Simulation summary

Task: estimate the r2SCAN result for hexagonal mercury thallium antimonide (Hg2Tl6Sb) (P-62m).
Answer: volume 30.7 Å³/atom

Task: estimate the HSE06 result for monoclinic cesium telluride (CsTe4) (P21/c).
Answer: volume 42.4 Å³/atom

Task: estimate the r2SCAN result for monoclinic holmium cobalt germanide (Ho3Co2Ge4) (C2/m).
Answer: volume 18.4 Å³/atom

Q: What does r²SCAN+rVV10 give for tetragonal ordered Mg0.5Hg0.25Zn0.25S (I-42m)?
A: The volume is 22.3 Å³/atom.

Q: What does r2SCAN give for orthorhombic Ca-La compound Ca2La (Cmcm)?
A: The volume is 41.3 Å³/atom.

Q: What does r2SCAN give for orthorhombic LiSi2N3 (Cmc21)?
A: The volume is 9.7 Å³/atom.

Q: What does r²SCAN+U+rVV10 give for monoclinic KCu2H3P2O8F2 (C2/m)?
A: The volume is 10.8 Å³/atom.

Task: estimate the r2SCAN result for wurtzite-stannite copper zinc silicon selenide.
Answer: volume 21.1 Å³/atom

Q: What does r2SCAN give for orthorhombic ScAs5O14 (Pnma)?
A: The volume is 13.6 Å³/atom.

Q: What does r²SCAN+rVV10 give for Nd(HCO2)(SO4)·H2O (P41)?
A: The volume is 10.5 Å³/atom.
In experiments on it, the volume is 10.93 Å³/atom (293 K, diffraction).

Task: estimate the r2SCAN result for rhombohedral Ca-Tl compound Ca3Tl4 (R-3).
Answer: volume 28.7 Å³/atom

Q: What does r2SCAN give for rock-salt strontium oxide?
A: The volume is 17.2 Å³/atom.
As measured, SrO (Fm-3m) has a volume of 14.99 Å³/atom (diffraction).